Calculated properties

cubic Ag2MnSi (space group Fm-3m, no. 225) by PBE → average volume per atom 16.3 Å³/atom
ZrN (space group P63/mmc), -3% biaxial strain in the (0001) plane by PBEsol → average volume per atom 11.3 Å³/atom [lab value: unstrained ZrN (Fm-3m): volume 11.99 Å³/atom (diffraction)]
monoclinic GaAlN2 (space group Cm, no. 8) by PET-OMat-S+D3(BJ) (machine-learned potential) → average volume per atom 10.9 Å³/atom
ZrTiO4 (space group Pmn21), +1% uniaxial strain along [100] by PBE → average volume per atom 19.3 Å³/atom
RuCo2Cu (space group Cm), -1.5% biaxial strain in the (100) plane by SevenNet-0 (machine-learned potential) → average volume per atom 11.8 Å³/atom
hexagonal Zr2N2S (space group P63/mmc, no. 194) by PET-MAD-S 1.6 (machine-learned potential) → average volume per atom 14.6 Å³/atom [lab value: volume 14.47 Å³/atom (diffraction)]
tetragonal PbTiO3, at 4 GPa by AM05 → average volume per atom 12.0 Å³/atom [lab value: PbTiO3 (P4mm) at ambient pressure: volume 12.62 Å³/atom (298 K, diffraction)]
hexagonal HfMoN2 (space group P-6m2, no. 187), -1.5% biaxial strain in the (0001) plane by PBEsol → average volume per atom 12.1 Å³/atom
rhombohedral EuAgO2 (space group R-3m, no. 166) by SevenNet-l3i5 (machine-learned potential) → average volume per atom 18.2 Å³/atom
AlB7P8 (space group Pmm2) by r2SCAN+D3(BJ) → average volume per atom 17.1 Å³/atom
vacancy-ordered double perovskite Rb2SnCl6 (space group Fm-3m, no. 225) by MACE-MPA-0 (machine-learned potential) → average volume per atom 31.5 Å³/atom [lab value: volume 28.94 Å³/atom (diffraction)]
CdSCl (space group P21/m) by PET-OMat-S+D3(BJ) (machine-learned potential) → average volume per atom 22.3 Å³/atom
monoclinic Cu3PS4 (space group P21, no. 4) by PET-OMAD-S (machine-learned potential) → average volume per atom 17.3 Å³/atom [lab value: Cu3PS4 (Pmn21): volume 17.52 Å³/atom (diffraction)]
rocksalt YS, at 2 GPa by PBEsol → average volume per atom 19.9 Å³/atom [lab value: YS (Fm-3m) at ambient pressure: volume 20.65 Å³/atom (diffraction)]
rhombohedral MgZn4S5 (space group R3m, no. 160) by PET-OMat-S (machine-learned potential) → average volume per atom 20.8 Å³/atom
Pb5CdTe6 (space group C2/m) by PET-MAD-S 1.6 (machine-learned potential) → average volume per atom 33.9 Å³/atom
orthorhombic FePtPdNi (space group Pmmm, no. 47), +1.2% biaxial strain in the (010) plane by EAM (force field) → average volume per atom 13.0 Å³/atom
Sn4SSe3 (space group Pm) by rev-vdW-DF2 → average volume per atom 26.7 Å³/atom
hexagonal Sc3In2Ga3 (space group P-6m2, no. 187), -1% uniaxial strain along [0001] by CHGNet 0.3.0 (machine-learned potential) → average volume per atom 21.1 Å³/atom
trigonal Ta2Si4C5Ge (space group P3m1, no. 156) by r2SCAN+rVV10 → average volume per atom 12.4 Å³/atom
orthorhombic GeSi2O6 (space group C222, no. 21), -0.8% biaxial strain in the (010) plane by rigid-ion Morse (force field) → average volume per atom 14.8 Å³/atom
trigonal GaIn5N6 (space group P3m1, no. 156), +1.2% uniaxial strain along [0001] by SevenNet-0 (machine-learned potential) → average volume per atom 15.4 Å³/atom
Ta2NbWRu4 (space group P4mm), at 4 GPa by PET-MAD-S 1.6 (machine-learned potential) → average volume per atom 15.3 Å³/atom
tetragonal Pb2MgF6 (space group I4/mmm, no. 139) by PBE → average volume per atom 14.2 Å³/atom